InBr₃, sheet by PET-OMAD-S (machine-learned potential) -> softest optical mode frequency at q = 0 (negative if unstable) 47.38 cm^-1
tetragonal AlSiGeNbO₈ (space group I4̄m2, #119) by DFT (LDA) -> ΔEf -2.72 eV atom⁻¹
monoclinic WMo₃N₂ (space group Cm, #8), -4.5% biaxial strain parallel to (001) by DFT (r2SCAN) -> N(E) within ~0.4 eV of EF 0.486 states/eV per atom, strain energy 61.89 meV/atom, half-trace of the in-plane stress tensor (compression negative) -20.71 GPa
trigonal Cu₂ScGaO₄ (space group P3̄m1, #164) by MACE-MPA-0 (machine-learned potential) -> mean atomic volume 12.4 A^3/atom
trigonal InGaN₂ (space group P3m1, #156), [0001]–[11̄00] shear strain: +1.2% by GFN1-xTB (tight binding) -> softest optical mode frequency at q = 0 (negative if unstable) 78.67 cm^-1
cubic WS₃ (space group Pm3̄m, #221), -1.2% biaxial strain parallel to (111) by PET-OMAD-S (machine-learned potential) -> strain energy 2.069 meV/atom, half-trace of the in-plane stress tensor (compression negative) -1.106 GPa
Hf₂InC MAX phase by SevenNet-l3i5 (machine-learned potential) -> mean atomic volume 17.9 A^3/atom
tetragonal CdTeMoO₆ (space group P4̄2₁m, #113), +1% biaxial strain parallel to (001) by PET-MAD-S 1.6+D3(BJ) (machine-learned potential) -> mean atomic volume 14.0 A^3/atom; vs experiment: unstrained CdTeMoO6 (P-421m): volume 14.07 Å³/atom (293 K, diffraction)